ordered InAs<sub>0.25</sub>P<sub>0.75</sub> [Pm-3m], +2% strain along [110], no Poisson relaxation
functional: hybrid DFT (HSE06)
ΔE vs. the undeformed cell: 3.144 meV/atom
stress along the uniaxial loading direction (positive for tension): 2.380 GPa

K2PtS2 [Cmc21]
functional: r2SCAN+D3(BJ)-ATM
mean atomic volume: 24.4 Å^3/atom
experimental value: K2PtS2 (Immm): volume 23.82 Å³/atom (diffraction)